Calculated properties

When an isolated C adatom on Ru(0001) is calculated with transition-state theory on RPBE with r2SCAN+rVV10's prefactor (remark: the same calculation in r2SCAN+rVV10 missed its lab check on barriers), the jump rate per path along the easiest diffusion direction at 25 °C is 3.0 s⁻¹, the jump rate per path along the easiest diffusion direction at 100 °C is 1000 s⁻¹, the jump rate per path along the easiest diffusion direction at 250 °C is 770000 s⁻¹ and the jump rate per path along the easiest diffusion direction at 400 °C is 3e+07 s⁻¹.
We ran rev-vdW-DF2//r2SCAN+rVV10 on the reaction Cu(NH3)* + NH3(g) → Cu(NH3)2* at a top Cu atom (originally bonded to 4 Cl) on CuCl2 surface with (001) orientation (1.67 nm² supercell) (remark: not checked against measurements; a lower magnetic state may exist; a state may be metastable; its electronic state is in doubt) and found that its ΔE_uptake of the ligand is -0.61 eV.
When an O atom (bonded to 1 In, 2 Ga and 1 Zn at 1.92 to 2.27 Å) in non-crystalline In–Ga–Zn oxide with [In]:[Ga]:[Zn] = 4:1:1 (no defects, quench #4) is calculated with r2SCAN meta-GGA (remark: such values missed their lab check; a learned potential made the glass; the sign means little, as η is near 1), the ¹⁷O quadrupole coupling C_Q (eQV_zz/h) is 2.79 MHz and the asymmetry parameter of the nuclear quadrupole interaction is 0.95.
We ran HSE06 hybrid DFT on a Cl_i center in h-BN [P63/mmc] (remark: a lower state may be missing; this method missed its lab check on levels) and found that its ZPL of the conduction-band-to-defect transition (initial charge state 0) is 3.70 eV, its lattice relaxation energy for electron capture by the 0 charge state is 1.17 eV, its avg. phonon energy (e⁻ capture at q = 0) is 93 meV, its HR factor S, lower limit (e⁻ capture, charge state 0) is 12.5, its classical barrier height E_b for radiationless electron capture at defect charge 0 is 1.37 eV and its E_em (radiative e⁻ capture, initial charge 0) is 2.53 eV.
When an unsupported 6-cation-layer (010) slab cleaved from ferroelectric o-HfO2 (Pca21) (polar axis ∥ c, double-sided HCl adsorption at 2 per 26 Å² per face) is calculated with r2SCAN+rVV10 (remark: not checked against measurements), the effective co-ordination number of cation layer 1, counting inwards from each face and averaging the two is 6.7, the effective co-ordination number of cation layer 2, counting inwards from each face and averaging the two is 6.9 and the effective co-ordination number of cation layer 3, counting inwards from each face and averaging the two is 6.8.
When the gas-phase dissociative ionization e⁻ + MoCl5(NHMe) → MoCl4(NHMe)⁺ + Cl + 2 e⁻ is calculated with r2SCAN-D4//ωB97X-D3(BJ) (remark: not checked against measurements), the thermochemical reaction threshold ΔE(0 K) is 10.07 eV.
When the gas-phase dissociative electron attachment e⁻ + SiHMe(OEt) → SiMe(OEt) + H⁻ is calculated with PBE0-D3(BJ)//ωB97X-D3(BJ) (remark: not checked against measurements), the thermochemical reaction threshold ΔE(0 K) is 1.76 eV.
We ran PBE0-D3(BJ)/SMD//B3LYP-D4 on aqueous Si-O scission with OH⁻ as the etching species (Si(OH)2F-OSi(OH)3 cluster for SiO2) (4 added explicit waters, c(etchant) = 1 mol/L, along the associative path) (remark: this method missed its lab check) and found that its ΔG‡ at 25 °C (maximum rise in G from the reactants or any prior minimum) is 42.0 kJ mol⁻¹ and its per-bond log10 TST rate (rate in s⁻¹) for 1 M etchant at T = 25 °C is 5.4.
When a Ta_Al center in α-AlF3 is calculated with HSE06 hybrid DFT, the ZPL of the conduction-band-to-defect transition (initial charge state +2) is 5.79 eV, the lattice relaxation energy for electron capture by the +2 charge state is 1.57 eV, the avg. phonon energy (e⁻ capture at q = +2) is 87 meV, the HR factor S, lower limit (e⁻ capture, charge state +2) is 18.1, the classical barrier height E_b for radiationless electron capture at defect charge +2 is 2.84 eV and the E_em (radiative e⁻ capture, initial charge +2) is 4.22 eV.
When the reaction CH3CH* → CH2CH* + H* on Al-terminated Al3Ta(110) is calculated with rev-vdW-DF2 (remark: not checked against measurements), the ΔE of reaction with adsorbates at infinite separation is 0.74 eV.
We ran HSE06//r2SCAN+rVV10 on hydroxylated bixbyite In2O3(111), with 3.4 bridging OH per nm², after replacing 1.1 OH per nm² by F (1.78 nm² cell) and found that its shift of the vacuum level from the unmodified surface, relative to the potential deep in the slab is 0.52 eV.
When atomic F adsorbed on amorphous SiO2 with 4.1 Si-CH3 per nm² (surface concentration 0.69E14 cm-2) is calculated with RPBE-D3//r2SCAN+rVV10 (remark: not checked against measurements; one small patch, and a learned potential made the glass; at best metastable, as a reacted form is lower in r2SCAN+rVV10), the adsorption energy, defined as E(adsorbate/surface) − E(surface) − E(free adsorbate) is -1.56 eV and the adsorption energy relative to ½ F2 is -0.58 eV.
We ran r2SCAN meta-GGA on Au2Nb [P6/mmm] (remark: the lattice has imaginary phonons at 295 K in one or more functionals) and found that its cell length a is 4.6617 Å and its c-axis lattice parameter is 2.7433 Å. Experiment gives it a = 4.61, c = 2.72 Å (diffraction).
When a H_i center in zinc-blende Si0.5Ge0.5 (an ordered alloy, charge 0, spin 1/2, about C3v symmetry, nucleus: Si with 4 Ge at 2.40 to 2.41 Å and 1 H at 2.54 Å, 5.92 Å from the atom with the most spin, mean of 3 alike) is calculated with r2SCAN on HSE06 geometries (remark: this charge is never the stable one; probably depends on the cell's size; sensitive to the k-mesh), the net unpaired spin inside the atomic Voronoi polyhedron is 0.015 electrons.
When Ge–H cleavage of GeH(GeH3)F-H by HF2⁻ (germanium cluster model, aqueous) (direct reaction in 1 M etchant without forming an adduct, 3 extra explicit solvent waters) is calculated with ωB97M-V/C-PCM//B3LYP-D4 (remark: this method missed its lab check; ωB97M-V's barriers for Ge and SiGe are far above those from measured etch rates), the ΔG‡ at 25 °C (maximum rise in G from the reactants or any prior minimum) is 130.7 kJ mol⁻¹ and the per-bond log10 TST rate (rate in s⁻¹) for 1 M etchant at T = 25 °C is -10.1.
We ran transition-state theory on ωB97M-V//r2SCAN+rVV10 on the reaction C3H7O* + H2 → iPrOH + H* at a full inhibitor layer of isopropanol (bound by iPrOH + OH* → C3H7O* + H2O; 3.6 per nm²) on amorphous Al2O3 with 7.2 OH per nm² (1.11 nm² cell, gas at 10 Pa) (remark: r2SCAN+rVV10 missed its lab check on layers' densities and losses; one patch of a glass that a learned potential made; the slab has a lower form) and found that its Arrhenius E_a of the reaction from the adsorbed state at 250 °C is 1.83 eV, its log k (base 10, k in s⁻¹) for the surface reaction from the adsorbed state at 250 °C is -5.9, its log10 of the reverse rate constant in s⁻¹ at 250 °C is 12.3, its E_A (Arrhenius) for volatile product desorption at 250 °C is 0.83 eV, its log10 of the rate coefficient for desorption of the gaseous product in s⁻¹ at 250 °C is 10.1 and its log10 γ (γ = reaction probability per collision) at 250 °C is -21.6.
When the gas-phase dissociation GeMeBr2⁺ → GeBr2 + CH3⁺ is calculated with ωB97M-V//ωB97X-D3(BJ) (remark: not checked against measurements), the ΔE_diss(0 K) is 3.54 eV.
We ran optB86b-vdW on a parallel MoS2 bilayer whose stacking order changes from AbA BcB to AbA CaC as one layer slides over the other (biaxial strain ε = +1%, site order: bottom to top, uppercase = anion) (remark: not checked against measurements; sensitive to the choice of valence shells) and found that its shear domain wall energy (Frenkel-Kontorova model) is 0.923 eV/nm, its Frenkel-Kontorova tensile soliton energy is 1.495 eV/nm and its Frenkel–Kontorova width of a tensile-type domain wall is 6.13 nm.
When gaseous SiH3O (name: siloxy radical) is calculated with binary-encounter-Bethe (BEB) theory on Hartree-Fock orbitals with an ωB97M-V threshold (remark: not checked against measurements), the electron-impact total ionization cross section (TICS) at 12 eV is 0.0270 Å², the electron-impact total ionization cross section (TICS) at 15 eV is 0.356 Å², the electron-impact total ionization cross section (TICS) at 20 eV is 1.48 Å², the electron-impact total ionization cross section (TICS) at 30 eV is 3.31 Å², the electron-impact total ionization cross section (TICS) at 50 eV is 4.78 Å² and the electron-impact total ionization cross section (TICS) at 70 eV is 5.13 Å².
We ran DD-r2SCAN on an In_C center in C [Fd-3m] (lowest formation energy configuration for each q) and found that its E(1+/0) - E_VBM is 0.87 eV, its pressure derivative of the (+1/0) level position above the valence-band maximum is 2 meV/GPa and its linear pressure coefficient of E_CBM − ε(+1/0) is 4 meV/GPa.
We ran harmonic transition-state theory on optB88-vdW//rev-vdW-DF2 on F loss from Ta(NH2)F3* to give Ta(NH2)F2* and F* on the N-terminated (10-11) facet of epsilon-TaN (remark: the same calculation in rev-vdW-DF2 missed its lab check on barriers) and found that its base-10 logarithm of the forward reaction rate constant in s⁻¹ at 200 °C is 7.1, its base-10 logarithm of the forward reaction rate constant in s⁻¹ at 300 °C is 8.3, its base-10 logarithm of the forward reaction rate constant in s⁻¹ at 400 °C is 9.1 and its log10 k_b (s⁻¹ per site, unit coverages) at 300 °C is 3.3.
We ran r2SCAN+rVV10//rev-vdW-DF2 on the reaction Al(C2H5)(Cp)* → Al(C2H5)* + (Cp)* on Al-terminated RuAl(100) (remark: the same calculation in rev-vdW-DF2 missed its lab check; the barrier may be too low, as DFT didn't follow the whole path) and found that its activation energy from the adsorbed reactant is 1.42 eV.
When cyclo[C(CC)CHCHCHCHCH] adsorbed on Mo(111) is calculated with rev-vdW-DF2, the d(C_ads–Mo_surf), shortest is 2.12 Å and the longest C–C bond in the adsorbed species is 1.46 Å.
We ran ωB97M-V//ωB97X-D3(BJ) on gaseous TaCl4(NEt2) (name: tetrachloro(diethylamido)tantalum) and found that its energy change on structural relaxation of the anion after vertical electron attachment is -0.32 eV.